Calculated properties

Al4MgZnO8 (F-43m) was studied in PBE+D3, where its volume equals 10 Å³ per atom.

BaCa3F4Cl4 (I4mm) was studied in WC, where its volume equals 19 Å³ per atom.

ordered ZnS0.5Se0.5 (P6_3mc) was studied in PET-OMat-S (machine-learned potential), where its volume equals 22 Å³ per atom.

Within PBE, chalcopyrite LiInTe2 (I-42d) is found to have a volume of 34 Å³ per atom.

BaSrHf2O6 (Cmmm) was studied in r2SCAN, where its volume equals 14 Å³ per atom.

Within PBE, Ag3AuCd4Sb4 (P-43m) is found to have a volume of 25 Å³ per atom.

Within SevenNet-l3i5 (machine-learned potential), C11b MoSi2 is found to have a volume of 14 Å³ per atom. In experiments on MoSi2 (I4/mmm), the volume is 13.42 Å³/atom (diffraction).

Within PET-OMat-S (machine-learned potential), Co3Ru (Pm-3m) is found to have a volume of 12 Å³ per atom.

Within PBEsol, Ag2In2TeSe3 (Fmm2) is found to have a volume of 29 Å³ per atom.

Within PET-OMat-S+D3(BJ) (machine-learned potential), ordered Ti0.5Zr0.5O2 (P2_1/c) is found to have a volume of 12 Å³ per atom.

ordered Co2As0.75P0.25 (Pm) was studied in PET-OMat-S (machine-learned potential), where its volume equals 12 Å³ per atom.

MnIrSi (Pnma) was studied in LDA, where its volume equals 13 Å³ per atom.

ZrNiGe2 (Pmn2_1) was studied in RPBE, where its volume equals 17 Å³ per atom.

Within SevenNet-0+D3(BJ) (machine-learned potential), ordered Ba0.5Ca0.5F2 (R-3m) is found to have a volume of 17 Å³ per atom.

Within PBEsol, LiCa2Mg2B3N6 (Fmmm) is found to have a volume of 11 Å³ per atom.

ordered Sb2Se1.25S1.75 (Pm) was studied in PBE+D3(BJ), where its volume equals 25 Å³ per atom.

Within r²SCAN+rVV10, LiF (Fm-3m) is found to have a volume of 8 Å³ per atom. Experiment gives it a volume of 8.17 Å³/atom (diffraction).

ordered CrSe0.5Te0.5 (P4mm) was studied in rev-vdW-DF2, where its volume equals 20 Å³ per atom.

Within r2SCAN, Sr2BrCl2I (P-6m2) is found to have a volume of 44 Å³ per atom.

K2Zn6O7 (P4_2/mnm) was studied in PBEsol+D3, where its volume equals 13 Å³ per atom. Experimentally, K2Zn6O7 (P42nm) has a volume of 13.20 Å³/atom (diffraction).

Within Stillinger-Weber (force field), Cd2ZnSTe2 (Imm2) is found to have a volume of 29 Å³ per atom.

Within r2SCAN, fcc Ga is found to have a volume of 18 Å³ per atom. Measurements on Ga (Cmcm) find a volume of 18.68 Å³/atom (257 K, diffraction).

diamond cubic Si (Fd-3m) was studied in Tersoff (force field), where its volume equals 20 Å³ per atom. Measurements on it find a volume of 20.02 Å³/atom (diffraction).

Within PET-OMAD-S (machine-learned potential), Si5C3 (P-43m) is found to have a volume of 13 Å³ per atom.